DFT results

LDA+U run on tetragonal KBiPb₂O₆ (I-42m, tetragonal) finished: volume = 14.2 Å³ per atom
PET-MAD-S 1.6 (machine-learned potential) run on trigonal HfSiC₂ (P3m1, trigonal), -1.5% equibiaxial strain in (11-20) finished: volume = 12.8 Å³ per atom
r2SCAN run on LiAg2Ge (Fm-3m) finished: volume = 16.2 Å³ per atom; vs observed: volume = 15.82 Å³/atom (diffraction)
PET-MAD-S 1.6 (machine-learned potential) run on In3GaTe2Se2 (F222), +1% uniaxial strain along [001] finished: volume = 30.1 Å³ per atom
PBEsol run on orthorhombic Na₃ScAs₂ (Cmmm, orthorhombic) finished: volume = 29.2 Å³ per atom
PET-MAD-S 1.6 (machine-learned potential) run on monoclinic Hf₂VPtSi₄ (Pm, monoclinic), uniaxial strain ∥ [100]: +2% finished: volume = 15.9 Å³ per atom
SevenNet-0 (machine-learned potential) run on orthorhombic SiC (Pmm2, orthorhombic), +1.2% equibiaxial strain in (010) finished: volume = 11.0 Å³ per atom; vs observed: unstrained SiC (R3m): volume = 10.35 Å³/atom (diffraction)
PBE+U run on orthorhombic NiTi₂O₅ (Cmcm, orthorhombic) finished: volume = 11.6 Å³ per atom
rSCAN run on orthorhombic GaAlP₂ (Pmc2₁, orthorhombic) finished: volume = 20.3 Å³ per atom
SevenNet-0+D3(BJ) (machine-learned potential) run on rhombohedral InAlO₃ (R3m, rhombohedral) finished: volume = 12.3 Å³ per atom
rVV10 run on ScSnGeSbSe5 (P3m1), +2% biaxial strain in the (0001) plane finished: volume = 26.8 Å³ per atom
r2SCAN run on trigonal HfNbAlC (P-3m1, trigonal) finished: volume = 15.5 Å³ per atom
PBE run on InGa2AlO6 (R3), -0.75% biaxial strain in the (0001) plane finished: volume = 10.3 Å³ per atom
LAK run on Sn2Pb3Ge5 (I-4m2) finished: volume = 33.0 Å³ per atom
MACE-MPA-0 (machine-learned potential) run on rhombohedral KCrSe₂ (R-3m, rhombohedral), +0.5% equibiaxial strain in (0001) finished: volume = 24.0 Å³ per atom
PBEsol run on cubic NbCoPb (F-43m, cubic), +4.5% equibiaxial strain in (110) finished: volume = 18.6 Å³ per atom
SevenNet-l3i5 (machine-learned potential) run on tetragonal YNbO₄ (P-4m2, tetragonal), external pressure of 6 GPa finished: volume = 11.3 Å³ per atom; vs observed: YNbO4 (C2/c) at ambient pressure: volume = 12.36 Å³/atom (diffraction)
PBE run on LaYTa2S8 (Cm) finished: volume = 23.9 Å³ per atom
SevenNet-l3i5 (machine-learned potential) run on cubic double perovskite Ba₂YNbO₆ finished: volume = 15.7 Å³ per atom; vs observed: volume = 14.99 Å³/atom (diffraction)
r2SCAN run on Pb4SSe3 (P4/mmm) finished: volume = 28.8 Å³ per atom
PBEsol run on RuRh (Pm-3m) finished: volume = 13.8 Å³ per atom
MACE-MPA-0 (machine-learned potential) run on ZnHgSSe (R3m), +1% uniaxial strain along [11-20] finished: volume = 25.4 Å³ per atom
PBE+D3(BJ) run on 2H beta-GaSe, +0.8% equibiaxial strain in (0001) finished: volume = 24.8 Å³ per atom; vs observed: unstrained GaSe (P63/mmc): volume = 24.13 Å³/atom (diffraction)
CHGNet 0.3.0 (machine-learned potential) run on TiTaNbC3 (I4mm), -1.6% biaxial strain in the (001) plane finished: volume = 10.9 Å³ per atom